We ran MACE-MPA-0 (machine-learned potential) on rhombohedral KScO₂ (R3̄m, rhombohedral) (remark: without LO-TO splitting) and found that its highest phonon wavenumber at q = 0 (without LO–TO splitting) is 500 cm-1.
We ran PBE+U on tetragonal RbK₂FeF₅ (P4/mbm, tetragonal) and found that its ΔHf is -2.80 eV/atom.
We ran PBE+U on monoclinic KCo₂SnF₉ (C2/c, monoclinic) and found that its total magnetic moment per atom is 0.00 μ_B/atom.
When a 2D form of InSbSeTe₂ is calculated with HSE03 (remark: doubtful), the electron affinity (EA) is 4.12 eV.
We ran HSEsol on monoclinic InGaO₃ (Cm, monoclinic) (-1% uniaxial strain along [010]) and found that its theoretical Eg (direct) is 2.859 eV. As measured, unstrained InGaO3 (β-Ga2O3 type, C2/m) has a band gap of 3.3 eV (approximate).
When trigonal ZrSnS₂Se₂ (P3m1, trigonal) (+2% uniaxial strain along [1-100]) is calculated with LDA (VWN), the harmonic average of the effective mass of holes over crystal directions is 0.497 mₑ.
We ran PBE on a 2D form of molybdenum(IV) sulfide (MoS₂) and found that its ionisation energy is 5.95 eV.
When Ga2AlAs3 (Imm2) (-2% biaxial strain in the (001) plane) is calculated with PBEsol, the lattice parameter a is 3.931 Å, the unit cell dimension b is 11.79 Å, the cell length c is 5.770 Å, the ρ_calc is 4.860 g/cm^3, the average distance from each atom to its closest neighbor is 2.436 Å and the minimum first-shell distance around As is 2.435 Å.
We ran r2SCAN on monoclinic Sn₂HfSiO₈ (P2, monoclinic) (on the lattice of Sn2GeSiO8) and found that its average distance from each atom to its closest neighbor is 1.848 Å and its average distance from the Hf site to its 6 nearest neighbors is 2.018 Å.
When rhombohedral HfZrCN (R3m, rhombohedral) (-2.4% biaxial strain in the (0001) plane) is calculated with revTPSS, the average DOS within approximately ±0.2 eV of the Fermi level is 0.241 states/eV per atom and the Fermi-surface average of vF is 8.602 10⁵ m/s.
When spinel tritin tetranitride (Fd3̄m, cubic) is calculated with HSE06@PBE, the theoretical VBM–CBM gap is 1.21 eV. As measured, it has a band gap of 1.55 eV (γ, spinel).
When orthorhombic Hf₃NbO₈ (Amm2, orthorhombic) (+0.75% biaxial strain in the (001) plane) is calculated with PBE, the lattice parameter a is 3.623 Å, the unit cell dimension b is 7.244 Å, the cell length c is 10.42 Å, the ρ_calc is 9.189 g/cm^3, the average distance from each atom to its closest neighbor is 2.062 Å and the minimum first-shell distance around O is 2.033 Å.
When rhombohedral BiSb₃S₂Te₄ (R3m, rhombohedral) (-2.4% biaxial strain in the (001) plane) is calculated with PBE+D3(BJ), the strain along the (001) plane normal is 2.655 %.
When monoclinic CaSn₂CdO₄ (Pm, monoclinic) is calculated with LDA (remark: doubtful), the electron effective mass m* is 0.53 mₑ.
When a 2D form of tantalum(IV) selenide (TaSe₂) (+0.75% uniaxial strain along a shortest lattice vector) is calculated with MACE-MPA-0 (machine-learned potential), the E_strain is 0.416 meV atom⁻¹ and the in-plane uniaxial stress (+ tensile, − compressive) is 0.506 N/m.
We ran PBE on AuGaSe2 (P3m1) (at 1 GPa) (remark: doubtful) and found that its cell length c is 6.730 Å.
We ran PBEsol0 on LiF (Fm-3m) and found that its theoretical Eg (direct) is 12.10 eV. In the lab, LiF (Fm-3m) shows a band gap of 13.6 eV (NaCl structure).
When rhombohedral Zr₂MnCoSe₂ (R3m, rhombohedral) (-2% biaxial strain in the (0001) plane) is calculated with PBE, the lattice parameter a is 4.077 Å, the cell length c is 20.63 Å, the ρ_calc is 7.620 g/cm^3, the average distance from each atom to its closest neighbor is 2.502 Å, the minimum first-shell distance around Zr is 2.501 Å and the distance from zirconium to the furthest atom in its first coordination sphere is 2.880 Å.
We ran PBEsol on Pt2InP (Pmn21) (+2% uniaxial strain along [001]) and found that its average DOS within approximately ±0.2 eV of the Fermi level is 0.305 states/eV per atom, its E_strain is 2.865 meV atom⁻¹ and its longitudinal stress in uniaxial tension (+) or compression (−) is 2.691 GPa.
When 8H-ZnS (P63mc) (-0.75% uniaxial strain along [0001]) is calculated with SevenNet-0 (machine-learned potential), the E_strain is 0.372 meV atom⁻¹ and the longitudinal stress in uniaxial tension (+) or compression (−) is -0.779 GPa.
When a 2D form of germanium(II) iodide (GeI₂) is calculated with PBEsol, the electron affinity (EA) is 3.74 eV.
We ran SevenNet-0 (machine-learned potential) on tetragonal RuFeAl₂ (P4/mmm, tetragonal) and found that its K0 is 145 GPa.
We ran PBE on rhombohedral BePbAs₂ (R3m, rhombohedral) and found that its cell volume per atom is 24.1 Å3/atom.
We ran PBEsol on alpha′-Ag₃In (Pm3̄m, cubic) and found that its lattice parameter a is 4.140 Å, its ρ_calc is 10.26 g/cm^3 and its average distance from each atom to its closest neighbor is 2.927 Å. In experiments on it, a = 4.144 Å (diffraction).
We ran PBEsol on tetragonal MgSnO₂ (P4/mmm, tetragonal) and found that its ρ_calc is 5.435 g/cm^3, its average distance from each atom to its closest neighbor is 2.241 Å, its lattice parameter a is 4.250 Å, its cell length c is 2.960 Å and its average distance from the Sn site to its 4 nearest neighbors is 2.125 Å.
When tetragonal Ba₃SrZr₂Sn₂O₁₂ (I4mm, tetragonal) is calculated with PBEsol, the lattice parameter a is 5.868 Å, the cell length c is 16.46 Å, the ρ_calc is 6.513 g/cm^3 and the average distance from each atom to its closest neighbor is 2.223 Å.
We ran r2SCAN on orthorhombic ZrHf₇Si₈ (Pmmm, orthorhombic) (at 4 GPa) and found that its distance from zirconium to the furthest atom in its first coordination sphere is 3.022 Å and its volume change is -3.858 %.
We ran PBE on β-copper monochloride (remark: without LO-TO splitting) and found that its highest phonon wavenumber at q = 0 (without LO–TO splitting) is 253 cm-1. As measured, CuCl (F-43m) has a highest zone-centre phonon of 166 cm⁻¹ (4.2 K, inelastic neutron scattering).
We ran r2SCAN on monoclinic NaVW₂O₈ (P2/c, monoclinic) and found that its total magnetic moment per atom is 0.00 μ_B/atom.
When CuAu-ordered GaAlN₂ (P4̄m2, tetragonal) (-1.5% biaxial strain in the (110) plane, other dimensions held) is calculated with HSE06@PBE, the theoretical VBM–CBM gap is 4.19 eV.
When orthorhombic CdHgPBr (Pmm2, orthorhombic) (+0.5% uniaxial strain along [010]) is calculated with PBEsol, the lattice parameter a is 4.434 Å, the unit cell dimension b is 4.477 Å, the cell length c is 5.886 Å, the ρ_calc is 6.025 g/cm^3, the average distance from each atom to its closest neighbor is 2.535 Å and the minimum first-shell distance around Br is 2.787 Å.
We ran PBEsol on stannite-type copper manganese tin sulfide (+3% biaxial strain in the (110) plane) and found that its total magnetic moment per atom is 0.61 μ_B/atom. In the lab, unstrained Cu2MnSnS4 (I-42m) shows a saturation moment per atom of 0.5875 μB (in a saturating field, 1.4 K, vibrating-sample magnetometry).